Measurements on Ir1 Te2 (C2/m) find a band gap of 0 eV (a metal, no gap). r2SCAN gives Ir1 Te2 (space group C2/m) a computed band gap of 0.0 eV.
HSE06 gives Ag2 Cs2 F5 (space group Imma) a computed band gap of 0.0 eV.
HSE06 predicts that SrSnTeO6 (space group P312) has a computed band gap of 4.7 eV.
In the lab, BeO (P63mc) shows a band gap of 10.59 eV (ground-state structure, not zinc-blende). r2SCAN predicts that wurtzite BeO has a computed band gap of 8.5 eV.
HSE06 predicts that Cu2 Se3 Si1 (space group Cc) has a computed band gap of 1.4 eV.
DD-r2SCANH with spin-orbit coupling predicts that Ca3Al3NbSi2O14 (space group P321) has a computed band gap of 7.3 eV.
r2SCAN+rVV10 predicts that Cu1 S7 Si1 Sm3 (space group P63) (remark: 4f levels left out) has a computed band gap of 1.9 eV.
HSE06 gives In1 O19 Ta7 (space group P-6c2) a computed band gap of 3.7 eV.
Experimentally, HfB (phase not stated) has a band gap of 0 eV (a metal, no gap). r2SCAN gives FeB-type HfB (space group Pnma) a computed band gap of 0.0 eV.
HSE06 gives Ruddlesden-Popper Ba2SnO4 a computed band gap of 4.4 eV.
r2SCAN gives Fe3 Zn5 (space group P4/mmm) a computed band gap of 0.0 eV.
G0W0 with spin-orbit coupling gives Bi2 Ca3 Te6 (space group R-3m) a computed band gap of 0.8 eV.
TASK predicts that Cd3 S1 Te2 (space group P3m1) has a computed band gap of 1.5 eV.
r2SCAN predicts that F4 Hg1 Mg1 (space group P21/c) has a computed band gap of 3.0 eV.
r2SCAN gives Ca3Ti5O12 (space group Ia-3d) a computed band gap of 0.3 eV.
r2SCAN gives Rh4 Si2 Zn1 (space group C2/m) a computed band gap of 0.0 eV.
r2SCAN gives C1 Li2 Ni2 (space group P4/mmm) a computed band gap of 0.0 eV.
r2SCAN gives Hg1 Pb1 Sb4 Ti10 (space group I422) a computed band gap of 0.0 eV.
In experiments on AgGaO2 (R-3m), the band gap is 2.38 eV (α, delafossite). an optimally tuned hybrid with spin-orbit coupling gives alpha-AgGaO2 (space group R-3m) a computed band gap of 2.7 eV.
DD-RSH-CAM with spin-orbit coupling predicts that O17 Pb15 Ti1 (space group Pmm2) has a computed band gap of 2.5 eV.
HSE06 gives Cu3TaSe3S (space group R3m) a computed band gap of 2.5 eV.
r2SCANh predicts that defect zinc blende Si3P4 has a computed band gap of 1.1 eV.
When Cu3TaS4 (P-43m) is measured, the optical gap is 2.7 eV (at an unstated temperature, by optical absorption). HSE06 gives sulvanite-type Cu3TaS4 a computed band gap of 3.0 eV.
DD-RSH-CAM with spin-orbit coupling gives Al1 C1 O1 Y1 (space group R-3m) a computed band gap of 2.9 eV.